Computed values

Calculations on Fe3Al2CO2 (P-3m1) with r2SCAN yield an average volume per atom of 11 Å³/atom.

As measured, Mn3ZnN (Pm-3m) has a volume of 11.88 Å³/atom (diffraction). With r2SCAN, we obtain for antiperovskite Mn3ZnN (Pm-3m) an average volume per atom of 12 Å³/atom.

Calculations on Ba2SrLaRu2Nb2O12 (P42/nnm) with r2SCAN yield an average volume per atom of 13 Å³/atom.

In experiments on Ni3P (I-4), the volume is 10.98 Å³/atom (diffraction). With r²SCAN+rVV10, we obtain for Ni3P (Pnma) an average volume per atom of 11 Å³/atom.

With r2SCAN, we obtain for IrPtAlSi3 (R3m) an average volume per atom of 16 Å³/atom.

With PBEsol, we obtain for Rh4Pd3 (R-3m) an average volume per atom of 14 Å³/atom.

With r²SCAN+rVV10, we obtain for CsY3Te4 (R3m) an average volume per atom of 34 Å³/atom.

With r2SCAN, we obtain for Bi2Zr6O15 (P-1) an average volume per atom of 13 Å³/atom.

With r2SCAN, we obtain for Pt7ZnGa4 (P4mm) an average volume per atom of 15 Å³/atom.

With LDA, we obtain for HfNb2C2 (R-3m) an average volume per atom of 13 Å³/atom.

With r2SCAN, we obtain for Ta5C4N (R-3m) an average volume per atom of 11 Å³/atom.

Experimentally, HgV2O6 (Pbca) has a volume of 11.69 Å³/atom (293 K, diffraction). Calculations on HgV2O6 (Pbca) with r²SCAN+rVV10 yield an average volume per atom of 12 Å³/atom.